Calculated properties

monoclinic Sc2In3AlN6 (scandium indium aluminum nitride) (C2/m, no. 12) was studied in r2SCAN meta-GGA, where its direction-averaged hole mass m_h (harmonic mean) equals 0.555 m_0.

Within DFT (PBEsol), the (010) surface plane of orthorhombic NbWO4 (niobium tungsten oxide) (Cmmm, no. 65) (thickness t = 10.5 Å) is found to have a surface formation energy of 1.34 J m-2.

Within PBE+D3(BJ), Hg substituting for Al in CuAlCl4 (P-42c) (1 in 4) is found to have a total spin moment per cell of 1 Bohr magnetons and a maximum local spin moment of 0.181 Bohr magnetons.

rhombohedral carbon (R-3m, no. 166) was studied in DFT-LDA (remark: doubtful: the cell's symmetry or starting geometry may have kept it from a lower structure), where its volume equals 8.8 A^3/atom. Experimentally, C (Fd-3m) has a volume of 5.67 Å³/atom (323 K, diffraction).

a monoclinic Ge1 O4 Sn1(010) slab (P2_1/c, no. 14) (thickness t = 7.5 Å) was studied in DFT (PBE), where its surface formation energy equals 1.22 J m-2.

The (100) surface plane of tetragonal PtPb4 intermetallic (P4/nbm, no. 125) (thickness t = 10.0 Å) was studied in DFT (PBEsol), where its surface formation energy equals 0.66 J m-2.

Within PBE+D3(BJ), 2H-WSSe (P63mc) is found to have a volume of 18.6 A^3/atom.

Within DFT (PBE), a beta-tin(001) slab (thickness t = 11.3 Å) is found to have a mean density of states in a window of roughly ±0.4 eV centred on E_F of 0.531 states/eV per atom.

A neutral vacancy on the La sublattice in rhombohedral LaNi2Si (lanthanum nickel silicide) (R-3m, no. 166) (32-atom supercell) was studied in DFT (PBEsol), where its mean density of states in a window of roughly ±0.4 eV centred on E_F equals 0.701 states/eV per atom.

Within DFT (PBEsol), a monoclinic Ge1 O4 Si1(001) slab (P2_1/c, no. 14) (thickness t = 4.7 Å) is found to have a theoretical minimum direct energy gap of 3.963 eV.

monoclinic Ge1 Si3 (Cc, no. 9) was studied in DFT (PBEsol), where its volume equals 18.7 A^3/atom.

triclinic Ge2 Mg1 N8 Sn2 Zn3 (P1, no. 1) was studied in DFT (PBE), where its direction-averaged hole mass m_h (harmonic mean) equals 0.402 m_0 and its enthalpy of mixing ΔH_mix from the Pc end members Zn2SnGeN4 and Mg2SnGeN4 equals 2.295 meV/atom.

Within DFT-LDA, a 2D slab of trigonal Ga2 S1 Se1 (P3m1, no. 156) (layer count 1) is found to have a theoretical electronic band gap of 2.01 eV.

Within vdW-DF-cx, tetragonal Lu1 Na1 S1 Se1 (I4_1md, no. 109) is found to have a theoretical electronic band gap of 1.83 eV.

monoclinic Pb3 S1 Se1 Sn2 Te3 (C2, no. 5) was studied in DFT (PBEsol) (remark: doubtful: the cell and its end members may not have kept one structure), where its enthalpy of mixing ΔH_mix from the Imm2 end members Pb3Sn2Se2Te3 and Pb3Sn2S2Te3 equals 0.473 meV/atom.

Within DFT (PBE), the neutral vacancy in bcc iron (pure-element reservoirs, 32-atom supercell) is found to have a defect formation enthalpy ΔH_f of 2.27 eV. In experiments on Fe (α, Im-3m), the vacancy formation energy is 1.6 eV (ferromagnetic).